Computed values

We ran HISS on SrRuNi (space group Imma) and found that its calculated VBM–CBM gap is 0.00 eV.

We ran HSE on B4P3Sb (space group Amm2, no. 38) (+1.5% uniaxial strain along [001]) and found that its calculated VBM–CBM gap is 0.95 eV.

We ran PBE0@PBE on Zn3S2Se (space group P3m1, no. 156) (-1.5% biaxial strain in the (0001) plane) and found that its calculated VBM–CBM gap is 3.41 eV.

We ran HSE12 on Ti3AuAl2 (space group P4/mmm) and found that its calculated VBM–CBM gap is 0.00 eV.

When Co2ZnSn (space group Fm-3m) (+0.8% biaxial strain in the (110) plane) is calculated with PBEsol+DMFT, the calculated VBM–CBM gap is 0.00 eV.

We ran GW (G₀W₀@HSE06) on CdCu2SiSTe2Se (space group Cm, no. 8) (+2.4% shear strain between [100] and [010]) and found that its calculated VBM–CBM gap is 1.28 eV.

We ran DFT-LDA on SiC (silicon carbide) (space group Imm2, no. 44) and found that its calculated VBM–CBM gap is 0.26 eV. Measurements on SiC (hexagonal, P63mc) find a band gap of 3.0 eV (300 K).

We ran vdW-DF-cx on AlBAs2 (space group R3m, no. 160) (+2% biaxial strain in the (0001) plane) and found that its calculated VBM–CBM gap is 0.35 eV.

When Sn2TiS5Se (space group P3m1, no. 156) is calculated with HSEsol, the calculated VBM–CBM gap is 0.72 eV.

When AuCu5Sn2 (space group I4/mmm) is calculated with r²SCAN+SOC, the calculated VBM–CBM gap is 0.00 eV.

When Hf4AlN4 (space group I4/m, no. 87) (at 8 GPa) is calculated with HSE, the calculated VBM–CBM gap is 0.00 eV.

We ran HSE on NiInSn (space group Ima2) and found that its calculated VBM–CBM gap is 0.00 eV.

We ran r²SCANh on Sn2HfS5Se (space group Cm, no. 8) and found that its calculated VBM–CBM gap is 1.39 eV.

When RbN3 (rubidium azide) (space group P4/mmm, no. 123) (on the lattice of KN3) is calculated with DD-r²SCANH, the calculated VBM–CBM gap is 7.08 eV.

We ran HSEsol on ordered Si0.5Ge0.5 (space group P4_322, no. 95) (-1.2% uniaxial strain along [001]) and found that its calculated VBM–CBM gap is 0.75 eV. When Si0.5Ge0.5 (alloy, amorphous) is measured, the optical gap is 1.45 eV (film, hydrogenated a-Si,Ge:H, about 50 at.% Ge, glow discharge, Tauc plot).

We ran r²SCAN on VTa2ZrSi2 (space group Cm, no. 8) and found that its calculated VBM–CBM gap is 0.00 eV.

When TeO3 (space group Pnna) is calculated with DSH, the calculated VBM–CBM gap is 4.77 eV. When TeO3 (R-3c) is measured, the optical gap is 3.1 eV (at an unstated temperature, by diffuse reflectance).

We ran HSE on KYS2 (space group P63/mmc) and found that its calculated VBM–CBM gap is 3.35 eV. Experimentally, KYS2 (R-3m) has a band gap of 4.01 eV (doped, band edge in photoluminescence excitation).

When Pd3Rh (space group I4/mmm, no. 139) is calculated with LDA+SOC, the calculated VBM–CBM gap is 0.00 eV.

When GaTaOCl4 (space group C2, no. 5) is calculated with HSE, the calculated VBM–CBM gap is 2.67 eV.

We ran HISS on PdRuSi2 (space group Fm-3m, no. 225) and found that its calculated VBM–CBM gap is 0.00 eV.

We ran HSE on MoW2Ta3 (space group P2/m, no. 10) and found that its calculated VBM–CBM gap is 0.00 eV.

When Al6PdCa (space group P4/mmm, no. 123) is calculated with r²SCAN, the calculated VBM–CBM gap is 0.00 eV.

We ran DD-r²SCANH+SOC on In3AlSb2As2 (space group C2) (at 1.5 GPa) and found that its calculated VBM–CBM gap is 0.88 eV.